When Hg$_7$S$_5$Se$_2$ (R3m) is calculated with Stillinger-Weber (force field), the elastic stiffness c44 is 20.22 GPa.
When Zn5C2Te (P-62m) is calculated with MACE-MPA-0+D3(BJ) (machine-learned potential), the elastic stiffness c44 is 8.90 GPa, the Hill-averaged Poisson ratio is 0.351, the longitudinal sound velocity v$_l$ (polycrystalline) is 3.841 km s⁻¹, the polycrystalline shear wave velocity is 1.840 km s⁻¹ and the Debye temperature from elastic wave velocities is 240.8 K.
Measurements on Cu (Fm-3m) find a C44 of 75 GPa (single crystal, 300 K), a Poisson's ratio of 0.34 (isotropic), a longitudinal speed of sound of 4.76 km/s (293 K, ultrasonic), a transverse speed of sound of 2325 m/s (293 K) and a Debye temperature of 343 K (low-temperature value). We ran r2SCAN on copper (Cu) and found that its elastic stiffness c44 is 89.86 GPa, its Hill-averaged Poisson ratio is 0.342, its longitudinal sound velocity v$_l$ (polycrystalline) is 5.077 km s⁻¹, its polycrystalline shear wave velocity is 2.488 km s⁻¹ and its Debye temperature from elastic wave velocities is 368.8 K.
In the lab, GeO2 (P3221) shows a C44 of 37 GPa (single crystal, Brillouin scattering), a longitudinal speed of sound of 4.1 km/s (α-quartz, polycrystal) and a transverse speed of sound of 2.55 km/s (α-quartz, polycrystal). In the lab, GeO2 (amorphous) shows a Poisson's ratio of 0.21 and a Debye temperature of 307 K (from elastic constants, sound velocities). We ran MACE-MPA-0 (machine-learned potential) on α-quartz GeO2 (P3221) and found that its elastic stiffness c44 is 32.02 GPa, its Hill-averaged Poisson ratio is 0.239, its longitudinal sound velocity v$_l$ (polycrystalline) is 4.339 km s⁻¹, its polycrystalline shear wave velocity is 2.541 km s⁻¹ and its Debye temperature from elastic wave velocities is 345.1 K.
When BaCaTi$_2$O$_6$ (P4mm) is calculated with rigid-ion Morse (force field) (remark: doubtful), the elastic stiffness c44 is 119.2 GPa, the Hill-averaged Poisson ratio is 0.271, the longitudinal sound velocity v$_l$ (polycrystalline) is 7.563 km s⁻¹, the polycrystalline shear wave velocity is 4.240 km s⁻¹ and the Debye temperature from elastic wave velocities is 611.8 K.
When Hg3SSeTe (#156) is calculated with SevenNet-0 (machine-learned potential), the elastic stiffness c44 is 7.09 GPa, the Hill-averaged Poisson ratio is 0.399, the longitudinal sound velocity v$_l$ (polycrystalline) is 2.596 km s⁻¹, the polycrystalline shear wave velocity is 1.064 km s⁻¹ and the Debye temperature from elastic wave velocities is 113.5 K.
We ran PET-MAD-S 1.6 (machine-learned potential) on CGeSi4 (P3m1) and found that its elastic stiffness c44 is 58.90 GPa, its Hill-averaged Poisson ratio is 0.252, its estimated Vickers hardness (empirical correlation) is 9.408 GPa, its longitudinal sound velocity v$_l$ (polycrystalline) is 7.680 km s⁻¹, its polycrystalline shear wave velocity is 4.425 km s⁻¹ and its Debye temperature from elastic wave velocities is 567.5 K.
When Sr$_2$ZrSnO$_6$ (P4/m) is calculated with rigid-ion Morse (force field), the elastic stiffness c44 is 85.80 GPa.
We ran r2SCAN on ZrCoP (F-43m) and found that its elastic stiffness c44 is 83.74 GPa, its Hill-averaged Poisson ratio is 0.281, its longitudinal sound velocity v$_l$ (polycrystalline) is 6.767 km s⁻¹, its polycrystalline shear wave velocity is 3.735 km s⁻¹ and its Debye temperature from elastic wave velocities is 499.7 K.
Measurements on YAg (Pm-3m) find a C44 of 37.2 GPa (300 K, experiment quoted from Morris et al. 2004). We ran WC on CsCl-type YAg and found that its elastic stiffness c44 is 42.45 GPa, its Hill-averaged Poisson ratio is 0.325, its longitudinal sound velocity v$_l$ (polycrystalline) is 4.180 km s⁻¹, its polycrystalline shear wave velocity is 2.131 km s⁻¹ and its Debye temperature from elastic wave velocities is 250.6 K.
When HgMg$_3$S$_2$Se$_2$ (P3m1) is calculated with SevenNet-0 (machine-learned potential), the elastic stiffness c44 is 12.51 GPa, the Hill-averaged Poisson ratio is 0.353, the longitudinal sound velocity v$_l$ (polycrystalline) is 4.137 km s⁻¹, the polycrystalline shear wave velocity is 1.969 km s⁻¹ and the Debye temperature from elastic wave velocities is 222.4 K.
When FeIr$_3$Ni$_3$Ge (P4mm) is calculated with MACE-MPA-0 (machine-learned potential) (remark: not the ground state), the elastic stiffness c44 is 112.7 GPa.
We ran SevenNet-0 (machine-learned potential) on ordered CdS$_{0.5}$Se$_{0.5}$ (P$\bar{4}$m2) and found that its elastic stiffness c44 is 19.93 GPa, its Hill-averaged Poisson ratio is 0.366, its longitudinal sound velocity v$_l$ (polycrystalline) is 3.647 km s⁻¹, its polycrystalline shear wave velocity is 1.679 km s⁻¹ and its Debye temperature from elastic wave velocities is 185.2 K.
When FeMn$_2$ (P$\bar{3}$m1) is calculated with PET-OMat-S (machine-learned potential), the elastic stiffness c44 is 62.13 GPa, the Hill-averaged Poisson ratio is 0.288, the longitudinal sound velocity v$_l$ (polycrystalline) is 5.260 km s⁻¹, the polycrystalline shear wave velocity is 2.870 km s⁻¹ and the Debye temperature from elastic wave velocities is 426.7 K.
When LiZnAlF$_6$ (P312) is calculated with PET-MAD-S 1.6 (machine-learned potential), the elastic stiffness c44 is 53.76 GPa, the Hill-averaged Poisson ratio is 0.283, the longitudinal sound velocity v$_l$ (polycrystalline) is 6.451 km s⁻¹, the polycrystalline shear wave velocity is 3.548 km s⁻¹ and the Debye temperature from elastic wave velocities is 548.0 K.
We ran PET-OMAD-S (machine-learned potential) on aluminum phosphide (AlP) (P6$_3$mc) (on the lattice of AlAs) and found that its elastic stiffness c44 is 35.42 GPa.